DFT results

In the lab, NiGa (Pm-3m) shows a volume of 12.02 Å³/atom (diffraction).
Q: What does r²SCAN+rVV10 give for cubic NiGa in P213, cubic?
A: The V/N is 12.1 Å³ per atom.

Task: estimate the r²SCAN+rVV10 result for orthorhombic LaLuSe3 in Cmcm, orthorhombic.
Answer: V/N 26.5 Å³ per atom